DFT (PBE) predicts that TaCo2O4 (Imma) has a V/N of 11.5 Å3/atom.
SevenNet-0 (machine-learned potential) gives trigonal Te (P3_121) (remark: doubtful: it relaxed to a cell whose proportions differ from the given one's by over 8%) a V/N of 33.0 Å3/atom. When Te (P3121) is measured, the volume is 33.77 Å³/atom (diffraction).